When rhombohedral BaTiO3 (R3m) is calculated with evGW0@r²SCAN, the calculated band gap is 4.35 eV. Measurements on BaTiO3 (P4mm) find a band gap of 3.4 eV.
When mercury sulfide (#5) is calculated with PET-OMat-S+D3(BJ) (machine-learned potential), the volume is 23.7 Å³/atom. In experiments on HgS (F-43m), the volume is 25.05 Å³/atom (diffraction).
When InHf₄N₄ (#87) is calculated with HSE06, the energy of formation is -1.24 eV/atom.
When Cd2PtO4 (Pbam) (on the lattice of Ca2PtO4) is calculated with HSE06, the calculated smallest direct gap is 1.961 eV.
When SnGe₅C₂ (#160) (biaxial ε_∥ = +1.5%, (0001) plane) is calculated with PET-OMAD-S (machine-learned potential) (remark: without LO-TO splitting), the top optical phonon is 826 cm-1.
We ran r²SCAN+SOC on Sr₂Ru₄Ge₂AsP (#38) and found that its volume is 18.9 Å³/atom.
When Ag₄LaY (#216) is calculated with PET-OMAD-S (machine-learned potential), the lowest optical phonon at the zone centre (negative if imaginary) is 55.50 cm⁻¹.
We ran PET-MAD-S 1.6 (machine-learned potential) on FrCsAg₂Te₂ (#164) and found that its energy of formation is -0.75 eV/atom.
We ran HSE06 on Pb₂Zn₂S₃Te (#6) (in the Pb₂Cd₂S₃Te lattice) and found that its mean distance to the nearest neighbour is 2.542 Å and its mean distance from the Zn site to its 4 nearest neighbours is 2.581 Å.
We ran HSE06 on Hg₂AlBiO₆ (#146) and found that its calculated smallest direct gap is 1.274 eV.
We ran SevenNet-0 (machine-learned potential) on zinc-blende SiGe (F-43m) (-1% biaxial strain in the (110) plane) and found that its energy relative to the unstrained cell is 1.729 meV/atom and its mean in-plane stress, positive in tension is -1.283 GPa.
We ran LDA on ScCu₂Sn₃ (#191) and found that its volume is 20.8 Å³/atom.
When CdAl₂ (#225) is calculated with LAK, the density of states within about 0.2 eV of the Fermi level is 0.286 states/eV per atom and the mean Fermi velocity is 11.34 10⁵ m/s.
When Hf₂InGa (#38) is calculated with N12, the density of states within about 0.2 eV of the Fermi level is 0.554 states/eV per atom and the mean Fermi velocity is 5.493 10⁵ m/s.
We ran PBEsol+U on Tl₂CdZnF₆ (#123) and found that its volume is 15.4 Å³/atom.
We ran r2SCAN on RuGe (#166) (in the PtGe lattice) and found that its calculated band gap is 0.00 eV. In the lab, unstrained RuGe (B20 cubic, P213) shows a band gap of 0.15 eV (ceramic, electrical resistivity).